Simulation summary

With DFT (r2SCAN), we obtain for Ag2Cu2TiTe4 in I-42m (+1.5% biaxial strain in the (001) plane, other dimensions held) a computed smallest direct gap of 1.230 eV. Calculations on InGaAl2N4 in P-42m (+2% biaxial strain in the (001) plane, other dimensions held) with DFT (r2SCAN) yield a computed smallest direct gap of 2.164 eV. Calculations on orthorhombic HfSi2GeO8 in Cmm2 with evGW0@r2SCAN yield a computed smallest direct gap of 5.517 eV. With hybrid DFT (HSE06), we obtain for tetragonal calcium silicon nitride (CaSiN2) in I-42d (at p = 15 GPa) a computed smallest direct gap of 5.649 eV. Experimentally, CaSiN2 (Pbca) at ambient pressure has an optical gap of 4.5 eV (at an unstated temperature, by diffuse reflectance). With DFT (PBEsol), we obtain for tetragonal AgCuCdSiTe4 in I-4 (+2% biaxial strain parallel to (110)) (remark: doubtful: the gap is so narrow that the bands may be crossed or inverted) a computed smallest direct gap of 0.106 eV. With revPBE0, we obtain for orthorhombic Hf2SnSiO8 in Cmm2 (keeping the Hf2SnTiO8 lattice) a computed smallest direct gap of 4.929 eV. With DFT (PBEsol), we obtain for thortveitite-type scandium digermanate in C2/m (+0.75% biaxial strain parallel to (100)) a computed smallest direct gap of 4.364 eV. Calculations on monoclinic SnPbSi2O8 in C2/m with LAK yield a computed smallest direct gap of 1.501 eV.